Simulation summary

When forsterite (Mg2SiO4) (Pnma) (+1.6% uniaxial strain along [100]) is calculated with SevenNet-0 (machine-learned potential), the total energy per atom referenced to zero strain is 1.208 meV/atom and the applied uniaxial stress (σ > 0 for tension) is 2.259 GPa.
We ran GGA-PBEsol on monoclinic lithium cobalt fluoride LiCoF4 (#14) (magnetic moments reversed on every other (001) plane) and found that its net magnetization is 0.00 μB/atom.
When δ-molybdenum mononitride (#186) (biaxial ε_∥ = -0.5%, (0001) plane) is calculated with PET-OMAD-S (machine-learned potential), the mean atomic volume is 9.8 Å3/atom. In experiments on unstrained MoN (P63mc), the volume is 10.01 Å³/atom (diffraction).
When TaIr2Ag (Fm-3m) is calculated with GGA-PBE, the formation energy per atom is -0.14 eV atom⁻¹.